orthorhombic calcium zirconate (Pnma) by SevenNet-l3i5+D3(BJ) (machine-learned potential) → V/N 13 Å3/atom [expt.: volume = 12.87 Å³/atom (diffraction)]
Ga4P3Bi (I-42m) by DFT (PBEsol) → ΔE_f -0.2 eV/atom
AlCr2LaO6 (R3) by TASK (remark: not the ground state) → maximum local spin moment 3.036 μ_B
scheelite-type gadolinium arsenate by r2SCANh → net magnetic moment μ 1.2 μB per atom